At the PET-OMat-S (machine-learned potential) level, hexagonal Hf1 N6 Zr5 (P-6m2) shows a bulk modulus B of 233 GPa.

According to DFT (PBE), rhombohedral Hg1 Mg1 Se1 Te1 (R3m) has a bulk modulus B of 36 GPa.

According to PET-MAD-S 1.6+D3(BJ) (machine-learned potential), cubic ordered Ge2.5Si0.5N4 (F-43m) has a bulk modulus B of 263 GPa.

According to DFT (PBEsol), trigonal B1 In1 N1 P1 (P3m1) has a bulk modulus B of 136 GPa.

According to DFT (PBE), rhombohedral Ni3 Pb1 S2 Sn1 (R-3m) has a bulk modulus B of 61 GPa.

At the DFT-LDA level, tetragonal ordered TlCl0.5Br0.5 (P4mm) shows a bulk modulus B of 41 GPa.

According to SevenNet-0 (machine-learned potential), Ba2PTaO6 (P4/mmm) (remark: doubtful: it relaxed to a cell whose proportions differ from the given one's by over 8%) has a bulk modulus B of 96 GPa.

According to MACE-MPA-0 (machine-learned potential), rhombohedral ordered InTe0.5S0.5 (R-3m) has a bulk modulus B of 33 GPa.

At the MACE-MPA-0 (machine-learned potential) level, rhombohedral Ag1 Al1 Te2 (R3m) shows a bulk modulus B of 35 GPa.

According to SevenNet-0 (machine-learned potential), orthorhombic Co1 Fe7 Pt8 (Cmmm) has a bulk modulus B of 189 GPa.

According to PET-OMat-S (machine-learned potential), trigonal Br1 Cd2 Sb1 (P3m1) has a bulk modulus B of 19 GPa.

According to PET-OMat-S (machine-learned potential), B2 NiMn has a bulk modulus B of 162 GPa.

According to MACE-MPA-0 (machine-learned potential), Nb2RuFe (P4/mmm) has a bulk modulus B of 201 GPa.

At the DFT-LDA level, trigonal ordered In0.5Ga0.5Sb (P3m1) shows a bulk modulus B of 50 GPa.

At the PET-OMAD-S (machine-learned potential) level, orthorhombic Si4 Ta1 V1 (Amm2) shows a bulk modulus B of 162 GPa.

According to DFT (PBEsol), rhombohedral Al1 O6 Sc3 (R3) has a bulk modulus B of 192 GPa.

According to PET-MAD-S 1.6+D3(BJ) (machine-learned potential), Al4GaN5 (R3m) has a bulk modulus B of 197 GPa.

At the DFT (PBE) level, trigonal Al3 As2 Sb1 (P3m1) (on the lattice of Ga3As2Sb) shows a bulk modulus B of 58 GPa.

According to DFT (PBE), trigonal As1 In3 P1 Sb1 (P3m1) has a bulk modulus B of 46 GPa.

According to DFT (PBEsol), cubic As1 Hf1 (Fm-3m) has a bulk modulus B of 138 GPa.

At the DFT (PBEsol) level, Pd shows a bulk modulus B of 206 GPa. Experimentally, it has a bulk modulus of 190 GPa (powder, X-ray diffraction in a diamond anvil cell to 80 GPa).

According to PET-MAD-S 1.6 (machine-learned potential), orthorhombic K1 Te1 Tl1 (Pnma) has a bulk modulus B of 9 GPa.

According to DFT (PBEsol), MoAl (Cmmm) has a bulk modulus B of 188 GPa.

At the PET-OMat-S (machine-learned potential) level, orthorhombic Ag3 Mn1 (Pmm2) shows a bulk modulus B of 86 GPa.